HSE06 run on aluminum indium phosphide Al2InP3 (P6322), -3.6% (10-10) biaxial strain, out-of-plane dimension fixed (remark: without LO-TO splitting) finished: ω_max(Γ) = 416 cm^-1
PET-OMAD-S (machine-learned potential) run on Ti-Mo compound Ti3Mo (Cmmm) (remark: without LO-TO splitting) finished: ω_max(Γ) = 256 cm^-1
PET-OMat-S (machine-learned potential) run on manganese iron silicide Mn2FeSi (F-43m) (remark: not the ground state; without LO-TO splitting) finished: ω_max(Γ) = 347 cm^-1
PET-MAD-S 1.6 (machine-learned potential) run on WC-type MoN (P-6m2), shear strain of +0.75% between the [1-100] and [11-20] directions (remark: without LO-TO splitting) finished: ω_max(Γ) = 396 cm^-1
CAM-B3LYP run on NaAlAsH (P63mc) (remark: without LO-TO splitting) finished: ω_max(Γ) = 1707 cm^-1
PBEsol run on zircon-type LuO4V, (001) plane strained biaxially by +0.8% (remark: without LO-TO splitting) finished: ω_max(Γ) = 897 cm^-1 [lab value: unstrained LuO4V (I41/amd): highest zone-centre phonon 901 cm⁻¹ (Raman)]
r2SCAN run on Pb2GaNbO6 (I4/m) (remark: without LO-TO splitting) finished: ω_max(Γ) = 807 cm^-1
r2SCAN+rVV10 run on manganese tin sulfide MnSnS4 (P2/m) (remark: without LO-TO splitting) finished: ω_max(Γ) = 357 cm^-1
PET-OMat-S (machine-learned potential) run on Ni-Ag compound Ni2Ag3 (R-3m) (remark: without LO-TO splitting) finished: ω_max(Γ) = 228 cm^-1
GFN1-xTB (tight binding) run on AlAs2In3P2 (P3m1), [1-100] axis strained by -4.5%, remaining dimensions unchanged (remark: without LO-TO splitting) finished: ω_max(Γ) = 408 cm^-1
r2SCAN run on barium lead fluoride Ba2PbF6 (Immm) (remark: without LO-TO splitting) finished: ω_max(Γ) = 311 cm^-1
r2SCAN run on Mg6O3SSe2 (P1), (100) plane strained biaxially by +2% (remark: without LO-TO splitting) finished: ω_max(Γ) = 531 cm^-1
PBEsol run on Mg-Zr-Ru compound MgZrRu4 (F-43m), using the MgZrCo4 cell parameters (remark: without LO-TO splitting) finished: ω_max(Γ) = 488 cm^-1
PET-OMat-S (machine-learned potential) run on Mo-W compound Mo4W5 (P-3m1) (remark: without LO-TO splitting) finished: ω_max(Γ) = 241 cm^-1
HSE06+D3 run on TiCl4 (I-42m) (remark: without LO-TO splitting) finished: ω_max(Γ) = 490 cm^-1
HSE06 run on Ga2GeS (R-3m), using the Sc2GeS cell parameters (remark: without LO-TO splitting) finished: ω_max(Γ) = 170 cm^-1